Simulation summary

Formula & Symmetry & System & Theory & Remark & Result & experiment \\
\hline
SbB2N3 & Cmc21 & - & PBEsol & without LO-TO splitting & highest optical phonon frequency at Γ 1074 cm^-1 & - \\
AlPS4 & P-42c & - & PBE+D3(BJ) & - & static k value 6.2 & - \\
NbW2MoS8 & Pmm2 & (010) in-plane biaxial strain of +2%, no out-of-plane cell relaxation & GFN1-xTB (tight binding) & - & electronic DOS in a window of about ±0.4 eV centered on the Fermi energy 0.312 states/eV per atom; ΔE vs. the undeformed cell 8.509 meV per atom; average in-plane stress (σ_xx + σ_yy)/2 (tensile > 0) 3.641 GPa & - \\
AuNiBi2 & P-3m1 & lattice parameters set to PdNiBi2 values & PBE & - & ⟨d_NN⟩ 2.731 angstrom; mean distance between the gold site and the 8 closest atoms 2.881 angstrom & - \\
CoRu2NiSi4 & Pm & - & PBE & - & mean distance between the ruthenium site and the 10 closest atoms 2.604 angstrom & - \\
Ge3Si & P3m1 & +1.8% shear strain between [1-100] and [0001] & PBE & without LO-TO splitting & highest optical phonon frequency at Γ 380 cm^-1 & - \\
Ho2Pr2Co2As5 & P-3m1 & - & PBE & - & lattice parameter along the a axis 4.066 angstrom; unit-cell parameter c 17.09 angstrom & - \\
Sr3MgPtO6 & R-3c & uniaxial strain ε = +0.8% along [1-100] & LDA & - & calculated VBM–CBM gap 2.73 eV & - \\
In4Te2SeS & - & free-standing 2D crystal, uniaxial Δa/a_0 = +1.5%, with a the shortest lattice vector & HSE06@PBE & - & calculated E_g^dir 1.533 eV & - \\
SrSnPb2 & P4/mmm & - & r2SCAN & - & lattice parameter along the a axis 4.956 angstrom; unit-cell parameter c 4.965 angstrom; D_calc 8.451 g cm⁻³; ⟨d_NN⟩ 3.505 angstrom; shortest bond length from Pb to its first coordination sphere 3.505 angstrom; distance from lead to the furthest atom in its first coordination sphere 3.508 angstrom & - \\
Ga3ScAl2N6 & P31m & - & PBE & - & average electron effective mass 0.24 m_e & - \\
Pb2V2O7 & Fd-3m & - & PET-MAD-S 1.6 (machine-learned potential) & - & polycrystalline shear modulus in the Voigt-Reuss-Hill approximation 58.57 GPa; isotropic Young's modulus in the Voigt–Reuss–Hill (VRH) scheme 155.1 GPa; c11 241.2 GPa; c12 99.35 GPa; c44 51.53 GPa; ν (Hill average) 0.324 & - \\
NaTaO3 & R3c & - & PBEsol & - & static k value 138.3 & NaTaO3 (Pnma): static permittivity = 113.8 (polycrystal, microwave measurement at 3.52 GHz) \\
CoPtSi2 & P21 & +0.75% (010) biaxial strain & PBE & - & calculated VBM–CBM gap 0.00 eV & - \\
WMoS2Se2 & P-6m2 & (0001) in-plane biaxial strain of -4.5%, no out-of-plane cell relaxation & PBE+D3(BJ) & - & ⟨d_NN⟩ 2.441 angstrom; shortest bond length from Se to its first coordination sphere 2.492 angstrom; distance from selenium to the furthest atom in its first coordination sphere 2.492 angstrom & - \\
Ba2PbSnO6 & Fm-3m & - & MACE-MPA-0+D3(BJ) (machine-learned potential) & - & incompressibility 129 GPa & - \\
Cs4GaNbBr12 & R-3m & uniaxial strain ε = -0.5% along [1-100] & PBE & - & mean ε_trans 0.154 % & - \\
In3Ga2P4As & R3m & - & PBE & - & lattice parameter along the a axis 4.119 angstrom; unit-cell parameter c 50.52 angstrom; D_calc 4.582 g cm⁻³; ⟨d_NN⟩ 2.471 angstrom & - \\
YScInAlO6 & R3 & +3% strain along the [1-100] axis, no transverse cell relaxation & PBE & doubtful & reciprocal of the direction-averaged inverse hole effective mass 1.744 m_e & - \\
FeP & P63/mmc & - & MACE-MPA-0 (machine-learned potential) & doubtful: it relaxed to a cell whose proportions differ from the given one's by over 8% & E_form -0.42 eV/atom & FeP (Pnma): formation enthalpy = -30 kcal/mol (298 K) \\
YSc2In2N5 & R-3m & - & MACE-MPA-0+D3(BJ) (machine-learned potential) & - & polycrystalline shear modulus in the Voigt-Reuss-Hill approximation 107.2 GPa; isotropic Young's modulus in the Voigt–Reuss–Hill (VRH) scheme 267.4 GPa; c11 361.9 GPa; c12 117.8 GPa; c13 94.72 GPa; c33 268.0 GPa & - \\
V3MnAu4O12 & Cm & - & r2SCAN & - & magnetic moment 0.25 μB/atom & - \\
cubic RuO4 & - & external pressure of 0.5 GPa & r²SCAN+D3(BJ) & - & reciprocal of the direction-averaged inverse hole effective mass 3.509 m_e & - \\
TaNb2VO10 & Pm & external pressure of 3 GPa & r2SCAN & - & distance from tantalum to the furthest atom in its first coordination sphere 2.152 angstrom; volume change -5.080 % & - \\